Computed values

the Li-Sn compound Li₅Sn₂ (R3̄m, rhombohedral) was studied in LDA, where its formation energy per atom equals -0.5 eV/atom. In the lab, it shows a formation enthalpy of -282 kJ/mol (δ).
Within PBEsol, titanium tantalum germanide (TiTaGe₂) (P4/mmm, tetragonal) is found to have a C13 of 42.57 GPa, a C33 of 351.5 GPa, a C44 of 22.89 GPa, a Drude plasma energy ħω_p averaged over directions of 4.319 eV, an in-plane Drude plasma frequency of 4.229 eV and a Drude ħω_p (c-axis component) of 4.492 eV.
GaBPSb (P3m1, trigonal) (at 3 GPa) was studied in PET-OMAD-S (machine-learned potential), where its average volume per atom equals 18 Å³ per atom.
indium aluminum nitride (InAlN₂) (R3m, rhombohedral) (+1.5% biaxial strain in the (0001) plane) was studied in revPBE+D3(BJ), where its me* equals 0.14 m0.
Within r2SCAN, scandium cadmium germanide (ScCdGe) (P6₃mc, hexagonal) is found to have an average volume per atom of 20 Å³ per atom.
Within LDA, α-titanium (P6₃/mmc, hexagonal) is found to have a density of electronic states g(E) within roughly 0.2 eV on either side of the Fermi level of 1.086 states/eV per atom, an average electron speed at the Fermi level of 2.475 10⁵ m/s, a Drude plasma energy ħω_p averaged over directions of 3.938 eV, an in-plane Drude plasma frequency of 3.895 eV, a Drude ħω_p (c-axis component) of 4.023 eV and a direction-averaged ρλ of 11.34 10⁻¹⁶ Ω m². As measured, it has a plasma energy of 2.52 eV (Drude fit by eye to infrared optical constants).
tantalum niobium boride (Ta₂NbB₆) (R3̄m, rhombohedral) was studied in PBEsol, where its modulus of rigidity (Hill average) equals 221.2 GPa, its Hill-averaged Young's modulus equals 537.5 GPa, its highest Gamma-point phonon wavenumber of the calculated cell equals 810.9 cm-1, its mixing energy relative to TaB₂ and NbB₂ in the P6/mmm structure equals -3.619 meV atom⁻¹, its νH equals 0.215 and its polycrystalline longitudinal sound velocity equals 7.589 km/s.
Within PBEsol, wurtzite zinc(II) oxide is found to have an average volume per atom of 12 Å³ per atom. Measurements on ZnO (P63mc) find a volume of 11.90 Å³/atom (293 K, diffraction).
iron pyrite (FeS₂) (at 5 GPa) was studied in PBEsol (remark: doubtful: the gap is so narrow that the bands may be inverted), where its harmonic average of the effective mass of holes over crystal directions equals 1.591 m0.
Within PET-OMAD-S (machine-learned potential), tungsten ruthenium nitride (WRuN) (P4/nmm, tetragonal) (remark: without LO-TO splitting) is found to have an ω_max(Γ) of 711 cm-1.
Within PBEsol, AlB2-type niobium diboride (P6/mmm, hexagonal) (at 8 GPa) is found to have a density of electronic states g(E) within roughly 0.2 eV on either side of the Fermi level of 0.325 states/eV per atom, an average electron speed at the Fermi level of 8.511 10⁵ m/s, a modulus of rigidity (Hill average) of 237.1 GPa, a Hill-averaged Young's modulus of 575.4 GPa, a C11 of 670.1 GPa and a C12 of 141.4 GPa. Experiment gives NbB2 (P6/mmm) at ambient pressure a Young's modulus of 630 GPa.
Within PET-MAD-S 1.6 (machine-learned potential), indium scandium aluminum nitride (InScAl₂N₄) (I4̄, tetragonal) is found to have a formation energy per atom of -1.3 eV/atom.